DFT results

HSE06 run on tetragonal Na3GaI4 (space group I4/mmm), Ga_Na⁰ (site 1 of 2), periodic cell with 32 atoms finished: calculated widest band gap in the vicinity of the Fermi level = 2.574 eV, calculated occupied-unoccupied gap = 2.574 eV
MS1 run on Ru2Co5, (0001) film, ~14 Å thick ({111} of the parent cubic lattice), outermost Ru replaced by Cu finished: electronic DOS in a window of about ±0.2 eV centered on the Fermi energy = 0.686 states/eV per atom, spin polarisation in the vicinity of the Fermi level = -53.72 %, largest on-site spin moment = 1.791 μB
r²SCAN run on titanium aluminum carbide 312 MAX phase, Ni_Al, 1 out of 8 finished: substitution energy E_sub = 1.60 eV
r²SCAN run on CsMgAgSe2 (space group C2/m), neutral Mg vacancy, 30-atom cell finished: calculated widest band gap in the vicinity of the Fermi level = 1.558 eV, calculated occupied-unoccupied gap = 1.558 eV
vdW-DF2 run on tetragonal BaCuBiAs (space group P4/nmm), (100) facet, film thickness 4.4 Å (remark: doubtful: it includes the strain energy of another functional's geometry) finished: surface energy σ = 0.36 J/m2
r²SCAN+D3(BJ) run on tetragonal CaRh2GaSi (space group I4mm) finished: electronic DOS in a window of about ±0.2 eV centered on the Fermi energy = 0.390 states/eV per atom
GAM run on tetragonal BaCaTa2O6 (space group P4/mmm), V_Ta⁰, periodic cell with 40 atoms finished: electronic DOS in a window of about ±0.4 eV centered on the Fermi energy = 0.147 states/eV per atom
PBEsol run on orthorhombic CuPS (space group Pnma), C_P, 1 out of 8 finished: substitution energy E_sub = 2.21 eV
r²SCAN run on hexagonal Zr2BiAs (space group P63/mmc), In_Bi, 1 out of 8 finished: substitution energy E_sub = 1.17 eV
r²SCAN+D4 run on Ca2SCl2 (space group R-3m), sheet, 1 layer (remark: doubtful: it includes the strain energy of another functional's geometry) finished: ΔE_f = -2.62 eV per atom
r²SCAN run on trigonal MoRhCo2 (space group P3m1), (11-20) facet, film thickness 4.0 Å finished: electronic DOS in a window of about ±0.2 eV centered on the Fermi energy = 0.813 states/eV per atom, spin polarisation in the vicinity of the Fermi level = -28.81 %, largest on-site spin moment = 2.188 μB
rev-vdW-DF2 run on monoclinic TaMoS3Te (space group Pm), V_Ta⁰ (4-fold site), supercell size: 24 atoms, reference: pure elements (remark: doubtful: it includes the strain energy of another functional's geometry) finished: E_f = 3.48 eV
PBEsol run on Sc2SiS, (11-20) film, ~7 Å thick ({110} of the parent cubic lattice), outermost Sc replaced by Y finished: work function = 3.59 eV
r²SCAN run on cubic Cs2NaTbCl6 (space group Fm-3m) finished: calculated widest band gap in the vicinity of the Fermi level = 1.872 eV, calculated occupied-unoccupied gap = 1.437 eV; vs measured: Cs2NaTbCl6 (Fm-3m): optical gap = 5.08 eV (nanostructure, UV-vis absorption)
HISS run on Ni2CuIn2, (11-20) film, slab thickness of about 8 Å, surface indexed in the ordered cell finished: electronic DOS in a window of about ±0.2 eV centered on the Fermi energy = 0.422 states/eV per atom
PET-MAD-S 1.6 (machine-learned potential) run on RbNa2P (space group Pmmn) finished: volume = 29.4 Å3/atom
HISS run on orthorhombic CoPd5Cu6Sn4 (space group Fmmm) (remark: doubtful: it includes the strain energy of another functional's geometry) finished: mixing energy relative to Co3Cu3Sn2 and Pd3Cu3Sn2 in the Pmmm structure = -22.87 meV atom⁻¹
LDA run on rhombohedral AgInSeTe (space group R3m), (11-20) facet, film thickness 4.4 Å finished: CBM depth below vacuum = 4.20 eV
rev-vdW-DF2 run on trigonal HfZr2TiN4 (space group P3m1), (11-20) facet, film thickness 6.2 Å finished: electronic DOS in a window of about ±0.2 eV centered on the Fermi energy = 0.571 states/eV per atom
r²SCAN run on cubic sodium tetraselenophosphate, Sb_Se, 1 out of 16 finished: substitution energy E_sub = 2.33 eV
r²SCAN+rVV10 run on TiNbMnRu (space group P4mm), Re substituting for Mn, 1 in 8 finished: electronic DOS in a window of about ±0.4 eV centered on the Fermi energy = 0.319 states/eV per atom
LDA run on orthorhombic TaNbN2 (space group Imm2) finished: calculated VBM–CBM gap = 0.39 eV
HSE06 run on BaCaZnIn (space group F-43m), neutral Zn vacancy, 32-atom cell finished: electronic DOS in a window of about ±0.4 eV centered on the Fermi energy = 0.638 states/eV per atom
vdW-DF3-opt2 run on cubic LiScIrSb (space group F-43m), (110) facet, film thickness 6.8 Å (remark: doubtful: it includes the strain energy of another functional's geometry) finished: surface energy σ = 1.23 J/m2